Simulation summary

We ran r²SCAN+rVV10 on Sc₂CaTe₄ (space group P2/m, No. 10) and found that its theoretical density is 4.86 g/cm3, its formation energy with respect to competing phases is 19 meV/atom and its atomization energy per atom is 4.49 eV per atom.
We ran DFT-r2SCAN on antiperovskite ZnCo₃N (111) (slab: large) and found that its r2SCAN-calculated sulfur adsorption energy ΔE_S is -2.218 eV.
We ran DFT-HSE06 on WZnSrBaO₆ (space group F4̄3m, No. 216) and found that its computed smallest direct gap is 4.58 eV and its computed SOC-corrected band gap is 4.43 eV. As measured, WZnSrBaO6 (Fm-3m) has a band gap of 3.5 eV (powder, 295 K, diffuse reflectance).
We ran DFT-r2SCAN on Ni4FeS4 (space group I-42m) and found that its net spin moment is 0.0 μB/atom.
When InY₂N (space group Cmcm, No. 63) is calculated with DFT-r2SCAN, the compression modulus is 92 GPa.
When the As interstitial (Asᵢ) in zinc-blende indium(III) antimonide (space group F4̄3m, No. 216) is calculated with the study of a defect (r²SCAN, against HSE06's band edges), the defect formation energy (DFE) with EF at the center of the band gap, under defect-favoring growth conditions is 2.03 eV and the midgap interstitial formation energy E_form relative to the elemental phase is 1.74 eV.
We ran DFT-PBEsol on fcc copper and found that its elastic shear modulus is 60 GPa and its Young's modulus E is 161 GPa. In the lab, Cu (Fm-3m) shows a shear modulus of 46 GPa (fcc) and a Young's modulus of 130 GPa (fcc).
When BiSnNa₂ (110) (space group Pbcm, No. 57) is calculated with r²SCAN+rVV10, the vacuum work function is 2.5 eV.
We ran DD-r²SCANH with spin-orbit coupling on ScBi₃O₆ (space group R3̄, No. 148) and found that its offset of the lowest direct gap above the band gap computed with DD-r²SCANH is 0.00 eV.
When Nb₃S₂ (space group I4/mmm, No. 139) is calculated with r²SCAN+rVV10, the theoretical density is 6.61 g/cm3, the formation energy with respect to competing phases is 69 meV/atom, the atomization energy per atom is 6.18 eV per atom and the density of states at the Fermi level is 0.41 per eV per atom.
When the N interstitial (Nᵢ) in Hg₂MgTe₃ (space group Cc, No. 9) is calculated with the study of a defect (r²SCAN+rVV10, against HSE06's band edges), the defect formation energy (DFE) with EF at the center of the band gap, under defect-favoring growth conditions is 3.42 eV and the midgap interstitial formation energy E_form relative to the elemental phase is 2.39 eV.
When Zn₂MgAs₂ (space group P3̄m1, No. 164) is calculated with r²SCAN+rVV10, the computed band gap is 0.5 eV.
When GaMg₂AgTe₄ (110) (space group I4̄2m, No. 121) is calculated with DFT-r2SCAN, the surface formation energy is 0.3 J/m2.
We ran r²SCAN+U on Ir₈Ni₇MgLa₁₆O₄₈ (space group P1̄, No. 2) and found that its computed band gap is 0.1 eV.
When the (100) surface of Ag2GeSeS2 (space group Cmc21) is calculated with DFT-r2SCAN, the surface formation energy is 0.2 J/m2.
When ordered In₀.₇₅Ga₀.₂₅Sb (100) (space group P4̄3m, No. 215) is calculated with RPBE (remark: relaxed again to a volume 9% larger than its try's), the DFT-RPBE adsorption energy E_ads of O is 0.84 eV, the CO adsorption energy (RPBE) is -0.03 eV and the relative adsorption energy Ead(O) − Ead(CO) at the RPBE level is 0.87 eV.
When ThPt2Al (space group P63/mmc) (no spin) is calculated with DFT-r2SCAN, the volume is 20 Å3/atom.
When InBiSe₃ (space group R3m, No. 160) is calculated with vdW-DF3-opt2, the formation enthalpy is -0.4 eV per atom.
When the (110) surface of Zn2SnSiP4 (space group I-4) is calculated with DFT-r2SCAN, the surface formation energy is 0.9 J/m2.
We ran DFT-HSE06 on SnNaSbTe₃ (space group P3m1, No. 156) and found that its computed band gap is 0.8 eV.
When RuMgLaSrO₆ (space group Pc, No. 7) is calculated with DFT-HSE06, the computed smallest direct gap is 2.74 eV.
We ran DFT-r2SCAN on Ta₈La₇SbO₈N₁₆ (001) (space group P1, No. 1) (remark: perhaps lowered by a distortion) and found that its surface formation energy is 1.5 J/m2.
We ran r²SCAN+rVV10 on HgAg₂SiSe₄ (001) (space group I4̄2m, No. 121) and found that its E_vac − E_CBM (semilocal DFT) is 4.64 eV and its E_vac − E_VBM (semilocal DFT) is 5.04 eV.
We ran DFT-r2SCAN on CdGa4As4S (space group I-4) and found that its computed band gap is 0.8 eV.